{"compound": "TaPtS3Se", "system": "sheet", "method": "DFT-PBEsol", "DOS near EF (about ±0.4 eV) [states/eV per atom]": 0.464}
{"compound": "Fe3Cu", "space_group": "Pm-3m", "method": "DFT-PBEsol", "total magnetic moment per atom [μB/atom]": 1.51}
{"compound": "Cu2HgZn", "space_group": "Pmmm", "system": "(110)-oriented surface, film thickness 8.6 Å", "method": "DFT-PBEsol", "mean nearest-neighbour distance [Å]": 2.572, "film thickness measured between the outermost atomic centers [Å]": 6.914, "separation of the closest pair of atoms [Å]": 2.513}
{"compound": "SrInCdSb2", "space_group": "P3m1", "method": "DFT-r2SCAN", "DOS near EF (about ±0.4 eV) [states/eV per atom]": 0.260}
{"compound": "MnNiTi2O6", "space_group": "R3", "system": "substitutional Hf on the Ti site (site 1 of 2), sublattice concentration 1/8", "method": "DFT-PBEsol", "remark": "not the ground state; doubtful: the moment doesn't fit the electron count, so bands are partly filled on this k-mesh", "net spin magnetization integrated over the cell [μ_B]": 27.9, "largest atomic spin magnetic moment [μ_B]": 4.268}
{"compound": "YVRu2", "space_group": "P4/mmm", "system": "(110)-oriented surface, film thickness 8.7 Å", "method": "DFT-PBE", "DOS near EF (about ±0.2 eV) [states/eV per atom]": 0.924}
{"compound": "KCu3S2", "space_group": "C2/m", "system": "(100)-oriented surface, film thickness 19.8 Å", "method": "DFT-PBEsol", "calculated minimum direct energy gap [eV]": 0.359, "experimental value": "bulk KCu3S2 (C2/m): band gap = 1.46 eV (powder, UV-vis absorption)"}
{"compound": "InGaAlAs3", "space_group": "Imm2", "system": "(010)-oriented surface, film thickness 6.2 Å", "method": "PET-MAD-S 1.6 (machine-learned potential)", "surface energy σ [J/m2]": 0.73}
{"compound": "NaBiTe2", "space_group": "R-3m", "method": "DFT-PBE", "enthalpy of formation [eV/atom]": -0.54}
{"compound": "HfTiSi4", "space_group": "Amm2", "system": "(010)-oriented surface, film thickness 5.4 Å", "method": "DFT-PBE", "work function Φ [eV]": 4.50}
{"compound": "Ni2InSb", "space_group": "Pmn21", "method": "DFT-PBE", "enthalpy of formation [eV/atom]": -0.13}
{"compound": "cubic perovskite CsHgF3", "space_group": "Pm-3m", "method": "DFT-PBE", "lattice constant a [Å]": 4.670, "ρ [g cm⁻³]": 6.366, "mean nearest-neighbour distance [Å]": 2.529, "mean separation ⟨d⟩ between mercury and its 6 closest neighbors [Å]": 2.335, "experimental value": "a = 4.57 Å (cubic perovskite)"}